Calculated properties

Within MACE-MPA-0 (machine-learned potential), NaBiO3 in R3c is found to have a lowest ω$_{opt}$(Γ) (< 0 if imaginary) of 112.5 cm^-1.
yttrium orthotantalate in P-4m2, no. 115 was studied in PBE, where its heat of formation equals -3.07 eV atom⁻¹. In the lab, YTaO4 (M' monoclinic, P2/c) shows a formation enthalpy of -3.571 eV/atom (powder, 298 K, oxide melt solution calorimetry with literature oxide enthalpies).